{"formula": "B2AsSb", "sg": "P-4m2", "case": "at 12 GPa", "xc": "PBE0", "theoretical energy band gap [eV]": 2.01}
{"formula": "B2 CoAl", "case": "uniaxially strained by -2% along [001]", "xc": "DFT-r2SCAN", "cell volume per atom [Å3/atom]": 11.1}
{"formula": "Rb3TaO8", "sg": "I-42m", "xc": "DFT-r2SCAN", "CBM effective mass [m_0]": 1.35}
{"formula": "lithium zirconium nitride (Li2ZrN2)", "sg": "No. 164", "case": "(0001)-plane biaxial strain: -0.8%", "xc": "DFT (LDA)", "cell volume per atom [Å3/atom]": 9.6}
{"formula": "NaCl-type SrS", "case": "(001)-plane biaxial strain: +3.6%", "xc": "PBE0@PBE", "theoretical energy band gap [eV]": 4.21, "measured": "unstrained SrS (Fm-3m): band gap = 4.32 eV (an indirect gap, at an unstated temperature)"}
{"formula": "HfSiC2", "sg": "No. 156", "case": "[1-100] axis strained by +3%, remaining dimensions unchanged", "xc": "DFT-PBEsol", "remark": "doubtful", "hole effective mass (harmonic mean over directions) [m_0]": 1.776}
{"formula": "zinc-blende GaAs", "case": "uniaxially strained by +3% along [001]", "xc": "PBE0", "theoretical energy band gap [eV]": 1.74, "measured": "unstrained GaAs (F-43m): band gap = 1.43 eV (bulk)"}
{"formula": "magnesium zinc sulfide (MgZn2S3)", "sg": "No. 119", "xc": "DFT-PBEsol", "ρ [g cm⁻³]": 3.427, "mean nearest-neighbor separation [Å]": 2.347, "a-axis length [Å]": 3.849, "c lattice constant [Å]": 16.43, "average distance from the Mg site to its 4 nearest neighbors [Å]": 2.426}
{"formula": "tetragonal SrMoO4", "xc": "DFT-PBEsol", "ρ [g cm⁻³]": 4.754, "mean nearest-neighbor separation [Å]": 1.908, "a-axis length [Å]": 5.390, "c lattice constant [Å]": 11.91, "average nearest-neighbor distance around Sr (CN = 8) [Å]": 2.579, "measured": "density = 4.662 g/cm³ (scheelite), a = 5.394, c = 12.02 Å (tetragonal)"}
{"formula": "Sc-Au compound ScAu2", "sg": "No. 139", "xc": "DFT (LDA)", "average DOS within approximately ±0.2 eV of the Fermi level [states/eV per atom]": 0.340, "⟨vF⟩ [10⁵ m/s]": 5.916}
{"formula": "tantalum niobium carbide (TaNb2C3)", "sg": "No. 164", "xc": "DFT-PBE", "average DOS within approximately ±0.2 eV of the Fermi level [states/eV per atom]": 0.344}
{"formula": "B1 CaS", "xc": "GW (G0W0@PBEsol)", "theoretical energy band gap [eV]": 3.91, "measured": "band gap = 4.41 eV"}
{"formula": "Ga3NP2", "sg": "P3m1", "xc": "DFT-PBEsol", "cell volume per atom [Å3/atom]": 17.1}
{"formula": "TiSiC2", "sg": "No. 115", "xc": "DFT-PBE", "hole effective mass (harmonic mean over directions) [m_0]": 1.214}
{"formula": "calcite-type ZnCO3", "case": "at 5 GPa", "xc": "DFT-PBE", "cell volume per atom [Å3/atom]": 9.4, "measured": "ZnCO3 (R-3c) at ambient pressure: volume = 9.39 Å³/atom (diffraction)"}
{"formula": "sulvanite-type Cu3VSe4", "xc": "WC", "hole effective mass (harmonic mean over directions) [m_0]": 0.566}